DFT results

Crystal, Symmetry, Case, Theory, Remark, Result, observed
Mo1 Se2 Te2 W1, P3m1, "Sb substituting for Te (SbTe) (site 2 of 4), 25% Sb doping", rev-vdW-DF2, -, lattice constant a 3.381 Å; lattice constant c 27.44 Å; mean distance from the doped site to its 3 nearest neighbours 2.865 Å; change in volume per atom -1.177 %, -
HfSiO4, Cmmm, "Sc substituting for Hf, 1 in 4", DFT-r2SCAN, -, lattice constant a 6.322 Å; lattice constant b 6.525 Å; lattice constant c 2.929 Å; mean distance from the doped site to its 6 nearest neighbours 2.076 Å; change in volume per atom -0.092 %, -
ZrTiSe3Te, Pm, -, r2SCAN+D3(BJ), doubtful: two programs disagree under rev-vdW-DF2, lattice constant a 6.307 Å, -
MnP-type PdGe, Pnma, -, DFT-PBE, -, lattice constant a 5.834 Å; lattice constant b 3.586 Å; lattice constant c 6.329 Å; density 8.982 g/cm³; mean distance to the nearest neighbour 2.517 Å; shortest distance between two atoms 2.517 Å, "a = 5.782, b = 3.481, c = 6.259 Å (on the paper's own axes)"
Sb1 Sc1 Se1 Te2, R3m, "P substituting for Te (PTe) (next to 3 Sc), 1 of 14 replaced", PBE+D3(BJ), -, lattice constant a 4.034 Å; lattice constant c 28.91 Å; mean distance from the doped site to its 3 nearest neighbours 2.536 Å; change in volume per atom -2.065 %, -
GeSi3O8, P2/m, "Bi substituting for Si (site 2 of 2), 1 in 12", DFT-PBE, -, lattice constant a 4.368 Å; lattice constant b 2.802 Å; lattice constant c 8.722 Å; mean distance from the doped site to its 6 nearest neighbours 2.134 Å; change in volume per atom 5.206 %, -
beta-Ga2O3, C2/m, -, DFT-PBEsol, -, lattice constant a 12.28 Å; lattice constant b 3.047 Å; lattice constant c 5.810 Å; density 5.895 g/cm³; mean distance to the nearest neighbour 1.867 Å; β of the conventional cell 103.7 °, "a = 12.214, b = 3.037, c = 5.798 Å (beta (monoclinic), on the paper's own axes), density = 5.88 g/cm³ (beta)"
Al10 Ba10 Bi1 In1, Pmm2, "Y substituting for Ba (YBa) (next to 6 Al, 7 Ba, 2 Bi and 1 In), 5% Y doping", DFT-r2SCAN, -, lattice constant a 6.076 Å; lattice constant b 11.25 Å; lattice constant c 10.48 Å; mean distance from the doped site to its 16 nearest neighbours 3.954 Å; change in volume per atom -0.936 %, -
N3 P1 Ti1, C2/c, "Ge substituting for P (GeP), 1 of 8 replaced", DFT-PBEsol, "doubtful: the cells may differ in a second way, such as a distortion that only some of them made, so their differences needn't come from the stated change", lattice constant a 9.364 Å; lattice constant b 8.693 Å; lattice constant c 4.995 Å; change in volume per atom 1.720 %, -
Cu3 In1 O2, R-3m, "Hg substituting for In (HgIn), 1 of 4 replaced", DFT-PBEsol, -, lattice constant a 5.698 Å; lattice constant c 9.946 Å; mean distance from the doped site to its 2 nearest neighbours 2.805 Å, -
Ba1 Mg1 Na2 O8 P2, P-3, -, DFT-PBE, -, lattice constant a 5.352 Å; lattice constant c 7.069 Å; density 3.764 g/cm³; mean distance to the nearest neighbour 1.805 Å; mean distance from P to its 4 nearest neighbours 1.556 Å, "a = 5.304, c = 6.992 Å (diffraction)"
rock-salt TaC, Fm-3m, -, DFT-PBE, -, lattice constant a 4.474 Å, a = 4.454 Å (cubic)
Se, C2, "substitutional Bi atom (BiSe) (site 1 of 2), doped with 8.33% bismuth and biaxially strained by +2% in the (11-20) plane", DFT-PBEsol, -, lattice constant a 7.171 Å; lattice constant b 3.946 Å; lattice constant c 5.239 Å; mean distance from the doped site to its 2 nearest neighbours 2.771 Å; change in volume per atom -0.055 %, -
Cd4 S3 Se1, P3m1, -, DFT-r2SCAN, -, lattice constant a 4.207 Å; lattice constant c 13.72 Å; density 4.933 g/cm³; mean distance to the nearest neighbour 2.560 Å; mean distance from Se to its 4 nearest neighbours 2.632 Å, -
Ca1 Cu1 O4 Sn2, P4mm, -, r2SCAN+D3(BJ), -, lattice constant a 3.854 Å; lattice constant c 7.788 Å; density 5.813 g/cm³; mean distance to the nearest neighbour 2.101 Å; mean distance from Ca to its 4 nearest neighbours 2.259 Å, -
Al3 Ga2 P5, Cm, -, DFT-PBEsol, -, lattice constant a 6.683 Å; lattice constant b 19.30 Å; lattice constant c 3.859 Å, -
Nb1 O4 Zr1, P-4m2, -, DFT-PBE, -, lattice constant a 3.593 Å; lattice constant c 5.174 Å, -
S4 W1 Zr1, P-6m2, "In substituting for Zr (InZr), 1 of 4 replaced", PBE+D3(BJ), -, lattice constant a 3.320 Å; lattice constant c 12.12 Å; mean distance from the doped site to its 6 nearest neighbours 2.603 Å; change in volume per atom -0.298 %, -
Mo1 Re1 S4, C2/m, -, PBE+D3(BJ), -, lattice constant a 24.68 Å; lattice constant b 3.115 Å; lattice constant c 5.444 Å; density 6.675 g/cm³; mean distance to the nearest neighbour 2.387 Å; β of the conventional cell 102.6 °, -
Bi1 Sb1 Se3, -, freestanding sheet, DFT-PBEsol, -, lattice constant a 4.056 Å; height between the outermost atoms 6.916 Å, -
rocksalt HfN, -, "S substituting for N (SN), 1 of 16 replaced", DFT-PBEsol, -, lattice constant a 4.542 Å; mean distance from the doped site to its 6 nearest neighbours 2.431 Å; change in volume per atom 3.003 %, -
AuGaAl, I-4m2, under +4.5% of biaxial strain in the (001) plane, DFT-PBEsol, -, lattice constant a 4.450 Å; lattice constant c 5.673 Å, -
Br4 Nb1, C2/m, "Te substituting for Br (TeBr) (site 3 of 3), 12.5% Te doping", r2SCAN+D3(BJ), doubtful, lattice constant a 12.37 Å, -
Cr2 Ge1 Si1 Te6, R3, "Sn substituting for Cr (SnCr) (site 1 of 2), 1 of 6 replaced", rev-vdW-DF2, -, lattice constant a 6.929 Å; lattice constant c 20.43 Å; mean distance from the doped site to its 6 nearest neighbours 3.039 Å; change in volume per atom 2.725 %, -
S4 Sn1 Ti1, F222, -, DFT-PBE, -, lattice constant a 6.960 Å; lattice constant b 6.967 Å; lattice constant c 12.10 Å; density 3.338 g/cm³; mean distance to the nearest neighbour 2.447 Å; mean distance from Sn to its 6 nearest neighbours 2.542 Å, -
Ge3 O8 Si1, Cmmm, "Ag substituting for Si (AgSi), 1 of 4 replaced", DFT-PBE, -, lattice constant a 6.334 Å; lattice constant b 6.321 Å; lattice constant c 5.754 Å; mean distance from the doped site to its 6 nearest neighbours 2.036 Å; change in volume per atom 3.289 %, -
Bi1 In5 Sb4, Imm2, -, DFT-PBEsol, -, lattice constant a 4.658 Å; lattice constant b 23.20 Å; lattice constant c 6.536 Å; density 5.973 g/cm³; mean distance to the nearest neighbour 2.832 Å; shortest distance between two atoms 2.824 Å, -
Mo3 S8 W1, Pmm2, "Se substituting for S (SeS) (site 1 of 4), 1 of 16 replaced", PBE+D3(BJ), -, lattice constant a 3.157 Å; lattice constant b 12.15 Å; lattice constant c 5.470 Å; mean distance from the doped site to its 3 nearest neighbours 2.523 Å; change in volume per atom 0.941 %, -
Al1 B4 In1 N6, Cm, -, DFT-PBEsol, -, lattice constant a 10.64 Å; lattice constant b 2.761 Å; lattice constant c 6.666 Å, -
As1 Fe2 I1 Zr2, R3m, -, DFT-PBE, -, lattice constant a 4.221 Å; lattice constant c 20.85 Å, -
Bi1 Ga1, P4/nmm, "Cd substituting for Ga (CdGa), 25% Cd doping", DFT-PBE, -, lattice constant a 4.671 Å; mean distance from the doped site to its 8 nearest neighbours 3.206 Å; change in volume per atom 2.324 %, -
Hf1 Si4 Ti1, C2/m, "Al substituting for Si (AlSi) (next to 3 Hf, 4 Si and 1 Ti), 4.17% Al doping", DFT-PBE, -, lattice constant a 14.10 Å; lattice constant b 3.631 Å; lattice constant c 7.253 Å; mean distance from the doped site to its 8 nearest neighbours 2.698 Å; change in volume per atom 0.407 %, -